DFT results

crystal & space group & case & measured & functional & remark & EA [eV] \\
\hline
cooperite (platinum monosulfide) & - & (101) surface plane, 9.2 Å thick film & - & RPBE & - & 4.98 \\
(11-20) rhombohedral Sn2STe surface & R-3m & 4.3 Å thick film & - & DFT-HSE06 & - & 3.50 \\
Al2NP & P3m1 & (11-20) surface, 6.9 Å film & - & LAK & - & 3.41 \\
AlBN2 & - & (11-20)-oriented film, around 8 Å thick, {110} surface in the parent cubic setting, substitutional Sc on the outermost Al sites & - & PBEsol0 & - & 0.75 \\
Bi2Se3 & Pnma & (100) surface, 5.8 Å film & - & r2SCAN+rVV10 & - & 4.39 \\
(11-20) trigonal LiCuClBr surface & P3m1 & 5.8 Å thick film & - & DFT-HSE06 & - & 2.36 \\
hexagonal MoSeTe & P63mc & two-dimensional structure, 3L & - & DFT-r2SCAN & doubtful & 3.43 \\
trigonal bismuth iodide & P-31m & two-dimensional structure, thickness 1 layer & - & PBE+D3(BJ) & - & 3.89 \\
lithium nitride hydride & - & (001)-oriented film, thickness of about 10 Å, with substitution of the outermost Li by Cu & - & BLYP & - & 3.41 \\
α-germanium monoselenide & - & two-dimensional structure, 3L & GeSe (Pnma): electron affinity = 4.27 eV (ionisation energy less the band gap) & optB88-vdW & - & 3.82 \\
Hf3SiO8 & Cmmm & (010) surface, 9.9 Å film & - & PBE0@PBE & - & 3.96 \\
hexagonal tungsten dioxide & P63/mmc & two-dimensional structure, 2L & - & rev-vdW-DF2 & - & 5.27 \\
ferroelectric LiTaO3 & R3c & (11-20) surface, 10.3 Å film & - & DFT-PBE & - & 3.22 \\
2H-tungsten telluride & - & two-dimensional structure, 3L & - & r2SCAN+rVV10 & - & 3.72 \\
(001) rock-salt lead(II) selenide surface & - & 12.2 Å thick film & PbSe (Fm-3m): electron affinity = 4.2 eV & HSE06@PBE & - & 3.39 \\
palladium selenite & - & two-dimensional structure & - & DFT-PBE & - & 4.28 \\
monoclinic W3S4Se2 & Cm & two-dimensional structure, thickness 1 layer & - & PBE+D3(BJ) & doubtful & 3.35 \\
(110) B3 aluminium phosphide surface & - & 5.8 Å thick film & - & DFT-PBE & - & 5.20 \\
InBi & - & (110) film, about 10 Å thick, with P for the outermost Bi & - & DFT-PBE & - & 4.67 \\
Bi2Sb2SeTeS4 & - & two-dimensional structure & - & DFT-PBE & doubtful & 4.73 \\
(110) orthorhombic tin(II) sulfide surface & Pnma & 5.6 Å thick film & SnS (Pnma): electron affinity = 3.65 eV (single crystal, 300 K, XPS and IPES) & DFT (LDA) & - & 4.56 \\
(10-10) trigonal Mg5ZnO6 surface & P31m & 14.9 Å thick film & - & DFT-PBE & - & 2.81 \\
monoclinic Bi3SbTe6 & Pm & two-dimensional structure, thickness 1 layer & - & PBEsol+D3 & - & 4.49 \\
(11-20) anti-CdCl2-type cesium monoxide surface & - & 4.1 Å thick film & Cs2O (R-3m): electron affinity = 0.6 eV & DFT-r2SCAN & - & 0.90 \\